First-principles data

TaSbO4 in Pnna | DFT (r2SCAN) | calculated smallest direct gap including spin–orbit coupling (SOC) 3.41 eV; vs lab value: TaSbO4 (Pna21): band gap = 3.7 eV (powder, diffuse reflectance)
Mg2Nb2O7 in P-1, negative charge carriers (e⁻) | r²SCAN+SOC (remark: The electrons are so heavy that they may hop rather than move in bands, which the calculation assumes) | thermopower at 300 K for a doping level of 1e+18 cm⁻³ -705 uV/K | thermopower at 300 K for a doping level of 1e+19 cm⁻³ -506 uV/K | thermopower at 300 K for a doping level of 1e+20 cm⁻³ -310 uV/K | thermopower at 300 K for a doping level of 1e+21 cm⁻³ -126 uV/K